Computed values

Al3Ga3P2As4 (#115), 1/1 SL by PBE+D3 (remark: doubtful) → electron band mass 0.16 m_0
VGeO4 (#65), 1/1 SL by DFT-r2SCAN → total magnetic moment per atom 0.2 μB per atom
CdHg2STe2 (#156) by DFT-PBE → a 4.531 Å, unit cell dimension c 11.12 Å, crystal density 6.723 g/cm3, average nearest-neighbor distance 2.733 Å, average nearest-neighbor distance around Cd (CN = 4) 2.736 Å
InAl3As2P2 (#38), 1/1 SL by DFT-r2SCAN → average nearest-neighbor distance around P (CN = 4) 2.434 Å
YIrMg (#74) by r2SCAN+rVV10 (remark: doubtful: it includes the strain energy of another functional's geometry) → E_form -0.5 eV per atom
GeBi2SeTe3, 2D sheet, double layer, interlayer rotation 180°, Se at the Bi top site by DFT (LDA) (remark: doubtful: it includes the strain energy of another functional's geometry) → bilayer binding energy 0.238 J m⁻²
WMoSe2S2 (P-6m2), 2 + 2 superlattice by GFN1-xTB (tight binding) (remark: doubtful: it relaxed to a cell whose proportions differ from the given one's by over 8%) → atomic volume 18 Å³ per atom
Na2Mg2SbAs (#49), 2/2 SL by DFT-PBEsol (remark: doubtful) → hole conductivity effective mass (directional harmonic mean) 0.250 m_0
Cu2MnSnSe2S2 (#113), 2/2 SL by PET-OMat-S (machine-learned potential) → E_form -0.4 eV per atom
GaSbAl2N2As2 (#156), 1/1 SL by DFT-PBE (remark: doubtful: it includes the strain energy of another functional's geometry) → E_form 0.0 eV per atom
palladium (#225) by DFT-PBEsol → atomic volume 15 Å³ per atom [experimental value: volume = 14.75 Å³/atom (diffraction)]
Hf2TaNbC2N2 (#160), 1/1 SL by DFT-PBE → atomic volume 12 Å³ per atom
HfNb2TiSi8 (Amm2) by SevenNet-l3i5 (machine-learned potential) → E_form -0.5 eV per atom
Ti2CuRuNi2Al2 (#99), 1/1 SL by DFT (LDA) → total magnetic moment per atom 0.0 μB per atom
Pd3CoSeSTe2 (#156), 1/1 SL by AM05 → atomic volume 18 Å³ per atom
ZrTiN2 (#187), 1/1 SL by RPBE → theoretical band gap 0.0 eV
tin antimonide (#191), 2/2 SL by PW91 → theoretical band gap 0.0 eV [experimental value: SnSb (phase not stated): band gap = 0 eV (a metal, no gap)]
B2S2Te, 2D sheet, double layer, interlayer rotation 180°, S at the B top site by DFT (LDA) → theoretical band gap 0.0 eV
ZrS2, sheet by optB88-vdW → conduction band minimum below the vacuum level 5.7 eV
Ir2Cu3Ni3 (#10), 3/3 SL by DFT-PBE → atomic volume 12 Å³ per atom
Mg3In3Ge2 (#6) by DFT (LDA) → density of states within about 0.4 eV of the Fermi energy 0.386 states/eV per atom
FePtB2 (#26) by PET-OMat-S (machine-learned potential) → bulk modulus 209 GPa
Ruddlesden–Popper Li2SrTa2O7 (#139) by DFT-PBEsol → theoretical band gap 2.1 eV [experimental value: band gap = 3.9 eV (powder, diffuse reflectance)]
HfSi2C3 (#186) by SCAN → atomic volume 12 Å³ per atom